{"compound": "YAuH2O4", "space_group": "Pm", "method": "DFT-r2SCAN", "remark": "doubtful: it includes the strain energy of another functional's geometry", "formation energy [eV per atom]": -1.5}
{"compound": "Mo3SnS5Se3", "space_group": "P3m1", "method": "PBE+D3(BJ)", "formation energy [eV per atom]": -0.6}
{"compound": "HfZr2VTe8", "space_group": "P3m1", "method": "DFT-PBE", "remark": "doubtful: it includes the strain energy of another functional's geometry", "formation energy [eV per atom]": -0.7}
{"compound": "Ba2ZnSb2", "space_group": "Ibam", "method": "DFT-PBEsol", "formation energy [eV per atom]": -0.9}
{"compound": "LiAlHf2O6", "space_group": "Pmm2", "method": "DFT-PBE", "formation energy [eV per atom]": -2.8}
{"compound": "ScInAlN3", "space_group": "P3m1", "method": "PET-OMat-S (machine-learned potential)", "formation energy [eV per atom]": -0.9}
{"compound": "Hg4MgSeTe4", "space_group": "R3m", "method": "r2SCAN+D3(BJ)", "formation energy [eV per atom]": -0.3}
{"compound": "Pd2Ga", "space_group": "P-62m", "method": "rSCAN", "formation energy [eV per atom]": -0.6, "experimental value": "Pd2Ga (Pnma): formation enthalpy -193 kJ/mol (give or take 0.021, by high-temperature direct synthesis calorimetry)"}
{"compound": "AuNi2Sn", "space_group": "P-6m2", "method": "DFT-PBE", "remark": "doubtful: it includes the strain energy of another functional's geometry", "formation energy [eV per atom]": 0.0}
{"compound": "Mn4SeTe3", "space_group": "P4mm", "method": "rev-vdW-DF2", "formation energy [eV per atom]": -0.2}
{"compound": "BaTe3", "space_group": "P-421m", "method": "DFT-PBE", "formation energy [eV per atom]": -0.9}
{"compound": "CdSe5", "space_group": "Pmn2_1", "method": "PET-OMat-S (machine-learned potential)", "remark": "doubtful: it includes the strain energy of another functional's geometry", "formation energy [eV per atom]": 0.0}
{"compound": "MoZrSe4", "space_group": "P-6m2", "method": "r2SCAN+rVV10", "remark": "doubtful: it includes the strain energy of another functional's geometry", "formation energy [eV per atom]": -1.0}
{"compound": "Sn3Si3C2", "space_group": "P3m1", "method": "PET-OMat-S (machine-learned potential)", "formation energy [eV per atom]": 0.3}
{"compound": "VHfS4", "space_group": "C2/m", "method": "rVV10", "formation energy [eV per atom]": -1.3}
{"compound": "Pt2SiGe3", "space_group": "Cm", "method": "DFT-PBEsol", "formation energy [eV per atom]": -0.1}